Simulation summary

Task: estimate the r2SCAN+rVV10 result for ordered Zr₀.₅Ti₀.₅O₂ (P3̄m1).
Answer: calculated smallest direct gap 2.795 eV
As measured, Zr0.5Ti0.5O2 (alloy, Pbcn) has a band gap of 3.65 eV (diffuse reflectance at room temperature).

Task: estimate the PW91 result for HfNiGe2Si2 (F222) (on the lattice of TiNiGe2Si2).
Answer: density of states within about 0.2 eV of the Fermi level 0.532 states/eV per atom